{"formula": "SnBi2Te4", "sg": "I-4m2", "case": "uniaxial strain ∥ [001]: -1%", "xc": "GFN1-xTB (tight binding)", "average volume per atom [Å3/atom]": 30}
{"formula": "Sc2In", "sg": "P63/mmc", "case": "-3.6% biaxial strain in the (10-10) plane", "xc": "PBEsol", "average volume per atom [Å3/atom]": 21}
{"formula": "ordered Sn0.2Si0.3Ge0.5", "sg": "I-4m2", "case": "+2.4% isotropic strain within the (001) plane", "xc": "rSCAN", "average volume per atom [Å3/atom]": 25}
{"formula": "Ba2LaTaO6", "sg": "R-3", "xc": "PBEsol", "average volume per atom [Å3/atom]": 16}
{"formula": "LiNbSe3", "sg": "R-3c", "case": "at 1 GPa", "xc": "r2SCAN", "average volume per atom [Å3/atom]": 22}
{"formula": "Ni3GeSi2", "sg": "Pm", "xc": "LDA", "average volume per atom [Å3/atom]": 11}
{"formula": "Ba2OI2", "sg": "Ibam", "xc": "LDA", "average volume per atom [Å3/atom]": 33}
{"formula": "PbSeO3", "sg": "P21/m", "xc": "PBE", "average volume per atom [Å3/atom]": 17, "measured": "volume = 16.00 Å³/atom (diffraction)"}
{"formula": "K5CuS3", "sg": "P-62m", "xc": "PBE", "average volume per atom [Å3/atom]": 33}
{"formula": "Cd3SSeTe", "sg": "Imm2", "case": "+2% isotropic strain within the (001) plane", "xc": "r2SCAN+D4", "average volume per atom [Å3/atom]": 30}
{"formula": "Pd2CuSn", "sg": "P2_1/m", "xc": "PET-MAD-S 1.6 (machine-learned potential)", "average volume per atom [Å3/atom]": 15}
{"formula": "TiSiC2", "sg": "R3m", "case": "uniaxial strain ∥ [0001]: -2%", "xc": "PET-OMat-S (machine-learned potential)", "average volume per atom [Å3/atom]": 12}